DFT results

Pt5SbSc in P4/mmm, No. 123, +3.6% uniaxial strain along [100], other dimensions held
functional: HSE06 hybrid DFT
calculated bandgap: 0.00 eV

Al4Se8Sn in R3m, No. 160
functional: PET-MAD-S 1.6 (machine-learned potential)
C44: 22.20 GPa
ν_VRH: 0.306
longitudinal sound velocity vl (polycrystalline): 4.403 km s⁻¹
transverse elastic wave velocity in the polycrystal: 2.326 km s⁻¹
Debye temperature from elastic constants: 272.2 K

D022 Al3Nb
functional: DFT (PBEsol)
DOS within ~0.2 eV of EF: 0.168 states/eV per atom
⟨vF⟩: 2.955 10⁵ m/s
E − E(Pm-3m): -162.3 meV atom⁻¹

C14 Co2Ta in P6_3/mmc, No. 194, -0.5% biaxial strain in the (0001) plane
functional: mBEEF
DOS within ~0.4 eV of EF: 1.272 states/eV per atom

K2NiF4-type Ca2O4Si, at 4 GPa
functional: DFT-LDA
average volume per atom: 10.0 A^3/atom
lab value: Ca2O4Si (P21/c) at ambient pressure: volume = 12.38 Å³/atom (diffraction)

MgO7Pb2Si2 in P-42_1m, No. 113
functional: r2SCAN meta-GGA
remark: without LO-TO splitting
maximum zone-center phonon frequency (no LO-TO splitting): 1055 cm-1

Nd2MnIr2 in C2/m, on the lattice of La2MnIr2
functional: DFT (PBEsol)
net magnetization: 1.35 Bohr magnetons per atom

ordered Sn0.5Si2.5N4 in Pm, No. 6, +4.5% shear strain between [010] and [001]
functional: DD-RSH-CAM
589 nm reflectivity: 10.33 %
real part of the complex refractive index at 589 nm: 1.947
Im(ñ) at 589 nm: 0.000
real part of the complex refractive index at 193 nm: 2.345
Im(ñ) at 193 nm: 0.147